Computed values

With PBE+D3(BJ), we obtain for AlB3N4 (Imm2, No. 44) a V/N of 9.9 Å³/atom.
With MACE-MPA-0 (machine-learned potential), we obtain for β-copper(I) tetraiodomercurate(II) (I-42m, No. 121) a V/N of 35.4 Å³/atom. When it is measured, the volume is 32.45 Å³/atom (diffraction).
With PBE, we obtain for Sr2ZrFeO6 (Fm-3m, No. 225) (-1.6% uniaxial strain along [110]) a V/N of 12.4 Å³/atom.
Calculations on ScGa2BN4 (P3m1, No. 156) with r2SCAN+SOC yield a V/N of 10.8 Å³/atom.
Calculations on CoCuNiSn (F-43m) with PET-OMat-S (machine-learned potential) yield a V/N of 13.4 Å³/atom.
Calculations on Ba3ZrTi2O9 (Cmmm, No. 65) (-1.6% uniaxial strain along [100]) with PBE yield a V/N of 13.7 Å³/atom.
With r2SCAN, we obtain for alpha-lithium antimonide (at 1.5 GPa) a V/N of 19.0 Å³/atom. In experiments on Li3Sb (P63/mmc) at ambient pressure, the volume is 19.88 Å³/atom (diffraction).
Calculations on HfZr2NbO8 (P-4m2) (at 8 GPa) with PET-MAD-S 1.6 (machine-learned potential) yield a V/N of 10.6 Å³/atom.
Calculations on wurtzite AlSb (P63mc) with SCAN yield a V/N of 29.4 Å³/atom. Experiment gives AlSb (F-43m) a volume of 28.86 Å³/atom (diffraction).
With PBEsol, we obtain for PdNiGe (P6_3/mmc, No. 194) a V/N of 13.3 Å³/atom.
With CHGNet 0.3.0+D3(BJ) (machine-learned potential), we obtain for GaInO3 (R3c) (+3% biaxial strain in the (0001) plane) a V/N of 11.5 Å³/atom. In the lab, unstrained GaInO3 (P63/mmc) shows a volume of 11.42 Å³/atom (diffraction).
With PET-OMat-S (machine-learned potential), we obtain for BaSrZr2O6 (P4/mmm, No. 123) a V/N of 14.9 Å³/atom.